Calculations on K2NiO4Sn (#5) with HSE yield a sizes of the largest moments within atomic spheres (Ni) of 1.66 μB.

With HSE, we obtain for CaFeO7P2 (#2) a sizes of the largest moments within atomic spheres (Fe) of 3.42 μB.

Calculations on CoFeLi4O6 (#1) with HSE yield a sizes of the largest moments within atomic spheres (Fe) of 3.31 μB, a sizes of the largest moments within atomic spheres (Co) of 0.90 μB and a sizes of the largest moments within atomic spheres (O) of 0.17 μB.

With HSE, we obtain for O8Th3Y (#12) a sizes of the largest moments within atomic spheres (O) of 0.46 μB.

With HSE, we obtain for LiNp2O8Sr (#12) a sizes of the largest moments within atomic spheres (Np) of 0.89 μB.

With HSE, we obtain for Ce2NiN2 (I4/mmm) a sizes of the largest moments within atomic spheres (Ce) of 0.84 μB.

With HSE, we obtain for Cl12PdRb4Sb (#123) a sizes of the largest moments within atomic spheres (Sb) of 0.19 μB.

With HSE, we obtain for AsCeRh (#62) a sizes of the largest moments within atomic spheres (Ce) of 0.92 μB and a sizes of the largest moments within atomic spheres (Rh) of 0.11 μB.

With HSE, we obtain for BiNa2Ni2O6 (#12) a sizes of the largest moments within atomic spheres (Ni) of 1.44 μB.

With HSE, we obtain for FeNiO8Pa2 (#82) a sizes of the largest moments within atomic spheres (Fe) of 3.90 μB, a sizes of the largest moments within atomic spheres (Ni) of 2.06 μB and a sizes of the largest moments within atomic spheres (O) of 0.14 μB.

With HSE, we obtain for Ba4PdTeI2 (P2/m) a sizes of the largest moments within atomic spheres (Ba) of 0.10 μB.

With HSE, we obtain for CrH2P3O10·2H2O (#13) a sizes of the largest moments within atomic spheres (Cr) of 2.44 μB.

With HSE, we obtain for Ba2Br8CrRb (#10) a sizes of the largest moments within atomic spheres (Cr) of 2.92 μB.

Calculations on Ra2CeNbO6 (C2/m) with HSE yield a sizes of the largest moments within atomic spheres (Ce) of 0.93 μB.

With HSE, we obtain for AgBa2P3 (#69) a sizes of the largest moments within atomic spheres (P) of 0.19 μB.

Calculations on Ba3Mn2ScO9 (P63/mmc) with HSE yield a sizes of the largest moments within atomic spheres (Mn) of 2.53 μB and a sizes of the largest moments within atomic spheres (O) of 0.18 μB.

With HSE, we obtain for BiMg30NiO32 (#47) a sizes of the largest moments within atomic spheres (Ni) of 0.94 μB.

Calculations on Br5Fr2Ni (#107) with HSE yield a sizes of the largest moments within atomic spheres (Ni) of 1.21 μB.

With HSE, we obtain for Br7SZr3 (#156) a sizes of the largest moments within atomic spheres (Zr) of 0.48 μB.

Calculations on MoO8TlW2 (#164) with HSE yield a sizes of the largest moments within atomic spheres (Mo) of 1.66 μB.

With HSE, we obtain for cobalt fluoride (#62) a sizes of the largest moments within atomic spheres (Co) of 2.65 μB. Experimentally, CoF2 (P42/mnm) has an ordered moment of 2.57 μB (for Co, at a low temperature).

With HSE, we obtain for NiO8P2Sn (#11) a sizes of the largest moments within atomic spheres (Ni) of 1.73 μB.

With HSE, we obtain for Li8O6Sc (#148) a sizes of the largest moments within atomic spheres (O) of 0.16 μB.

Calculations on B2CuO6Sr2 (#12) with HSE yield a sizes of the largest moments within atomic spheres (Cu) of 0.73 μB.